Simulation summary

Calculations on AlBN₂ (P6̄2m) with HSE06@PBE yield a calculated band gap of 3.82 eV.
Calculations on Pb₂SiSe₄ (P2₁/c) with HSE06@PBE yield a calculated band gap of 2.02 eV.
With HSE06, we obtain for Cd2V2O7 (C2/m) (-1.2% biaxial strain in the (001) plane) a calculated band gap of 3.92 eV.
With PBE0@PBE, we obtain for SrHfO₃ (strontium hafnate) (P4/mbm) (-1.5% equibiaxial strain in (110)) a calculated band gap of 6.19 eV. As measured, unstrained SrHfO3 (cubic perovskite, Pm-3m) has a band gap of 6.1 eV.
Calculations on tetragonal BiOBr (P4/nmm) with optB88-vdW yield a calculated band gap of 2.13 eV. In the lab, it shows a band gap of 2.8 eV (matlockite (PbFCl type), approximate).
Calculations on WMoS₄ (R3m) (+3% [11̄00] uniaxial strain, lateral dimensions fixed) with GFN1-xTB (tight binding) (remark: doubtful: it relaxed to a cell whose proportions differ from the given one's by over 8%) yield a calculated band gap of 0.66 eV. As measured, Mo0.5W0.5S2 (R3m) has an optical gap of 1.87 eV (nanostructure, 1 layer, 295 K, reflectance contrast).
With HSE06, we obtain for matlockite-type BaFBr (+2.4% [110] uniaxial strain) a calculated band gap of 6.09 eV. Experiment gives unstrained BaFBr (P4/nmm) an optical gap of 7.6 eV (excitation spectrum threshold).
With PBE, we obtain for Mg2HfSiO6 (R3) a calculated band gap of 4.85 eV.
With PBE, we obtain for InAg₃Li₄S₄ (P4̄3m) a calculated band gap of 1.03 eV.
Calculations on K₂Ca₂Cl₅Br (Cmmm) with PBE0@PBE yield a calculated band gap of 6.49 eV.
Calculations on RuPtNi2Al4 (R-3m) with PBE yield a calculated band gap of 0.00 eV.
Calculations on MgCdS₂ (P3m1) (-1% [11̄00] uniaxial strain) with HSE06@PBE yield a calculated band gap of 2.81 eV.
Calculations on TiSi (titanium monosilicide) (Cmmm) (+2% biaxial strain in (001), no Poisson relaxation) with PBE yield a calculated band gap of 0.00 eV. Experiment gives unstrained TiSi (Pnma) a band gap of 0 eV (metallic, no gap).
With HSE06, we obtain for GeAs₂S₄ (Pnma) a calculated band gap of 1.38 eV.
With GFN1-xTB (tight binding), we obtain for GaB₃N₄ (Imm2) (pressurized to 3 GPa) a calculated band gap of 0.64 eV.
Calculations on Cd₄HgZnSe₆ (Cm) (pressurized to 4 GPa) with HSE06@PBE yield a calculated band gap of 1.18 eV.
Calculations on Ru₄GeSi₃ (R3) (+1.5% equibiaxial strain in (0001)) with r2SCAN+rVV10 yield a calculated band gap of 0.21 eV.
With PBE0@PBE, we obtain for ZnSiN₂ (zinc silicon nitride) (P3m1) (+0.75% equibiaxial strain in (0001)) a calculated band gap of 2.70 eV.
Calculations on HfSiO₄ (hafnium silicate) (P2) with HSE06@PBE yield a calculated band gap of 6.42 eV. As measured, HfSiO4 (amorphous) has a band gap of 6.0 eV.
Calculations on Li3Zn2 (R-3m) with r2SCAN yield a calculated band gap of 0.00 eV.
With HSE06@PBE, we obtain for InGaSSe (P3m1) (+3% biaxial strain in the (0001) plane) a calculated band gap of 0.69 eV.
Calculations on InGaAl2N4 (P-42m) with HSE06@PBE yield a calculated band gap of 2.92 eV.
Calculations on Li₂BiAsO₆ (R3) with HSE06@PBE yield a calculated band gap of 3.16 eV.
With LDA, we obtain for Mg₂CdZnO₄ (P4/mmm) a calculated band gap of 0.20 eV.